DFT results

We ran AM05 on lithium caesium sulphate (space group Pnma, #62) and found that its a is 8.891 Å, its unit-cell parameter b is 5.493 Å and its lattice constant c is 9.650 Å. In experiments on CsLiSO4 (Pnma), a = 8.809, b = 5.449, c = 9.444 Å (diffraction, on the paper's own axes).
When olivine-type beryllium aluminium oxide is calculated with PBE0, the a is 9.390 Å, the unit-cell parameter b is 5.466 Å and the lattice constant c is 4.416 Å. Experimentally, it has a = 9.404, b = 5.476, c = 4.427 Å (diffraction, on the paper's own axes).
We ran GGA-PBEsol on strontianite (strontium carbonate) (space group Pnma, #62) and found that its a is 5.965 Å, its unit-cell parameter b is 5.091 Å and its lattice constant c is 8.395 Å. In the lab, it shows a = 6.027, b = 5.107, c = 8.414 Å (diffraction, on the paper's own axes).
When Ca₁₀Ge₁₆B₆O₅₁ (space group Pba2, #32) is calculated with rVV10, the a is 15.300 Å, the unit-cell parameter b is 26.679 Å and the lattice constant c is 4.781 Å.